DFT results

| Formula | Space group | System | Method | Remark | Result | experiment |
|---|---|---|---|---|---|---|
| Si3Ge7 | R3m | +2% biaxial strain in the (0001) plane | GGA-PBEsol | - | energy relative to the unstrained cell 9.545 meV/atom; mean in-plane stress, positive in tension 3.342 GPa | - |
| Co$_2$AlGe$_2$ | P-3m1, trigonal | using the Co$_2$AlSi$_2$ cell parameters | OFR2 | - | density of states within about 0.2 eV of the Fermi level 0.312 states/eV per atom | - |
| LaNiAl$_4$Ge$_2$ | R-3m, rhombohedral | - | r²SCAN | - | lattice constant a 4.123 Å; lattice constant c 31.77 Å; density 4.801 g/cm³; mean distance to the nearest neighbour 2.539 Å; shortest distance from Ge to its first shell of neighbours 2.572 Å; longest distance from Ge to its first shell of neighbours 3.068 Å | - |
| Sr$_2$PbO$_4$ (strontium orthoplumbate) | Pbam, orthorhombic | - | GW (G₀W₀@PBEsol) | - | calculated band gap 2.47 eV | optical gap 1.75 eV (roughly, at room temperature, by diffuse reflectance, on a powder) |
| FrRb$_3$Te$_2$ | P-4m2, tetragonal | - | GGA-PBEsol | - | volume 52.5 Å³/atom | - |
| Pt3Pd3Ag3In2Ga | Cmm2 | - | GGA-PBEsol | - | density of states within about 0.4 eV of the Fermi level 0.292 states/eV per atom | - |
| HfCoNiSi$_3$ | R3m, rhombohedral | 2 GPa | LDA | - | density of states within about 0.2 eV of the Fermi level 0.350 states/eV per atom | - |
| Ta$_2$Mn | I4/mmm, tetragonal | - | HSE | - | bulk modulus 236 GPa | - |
| PbAs2S4 | R-3m | - | rev-vdW-DF2 | - | lowest optical phonon at the zone centre (negative if imaginary) 41.40 cm⁻¹ | - |
| ordered Hf$_{0.75}$Zr$_{0.25}$VSn | Amm2, orthorhombic | - | PBEsol+DMFT | - | largest lasting moment of a d shell in the paramagnet 0.371 μB; largest instantaneous moment of a d shell 1.967 μB; mass enhancement of the quasiparticles 1.317 | - |
| Ga5AlAs2Sb4 | P3m1 | on the lattice of Ga5AlP2Sb4 | HSE | without LO-TO splitting | highest zone-center phonon frequency 354 cm-1 | - |
| Mg2YAg3 | P4/mmm | - | HSE | - | calculated band gap 0.00 eV | - |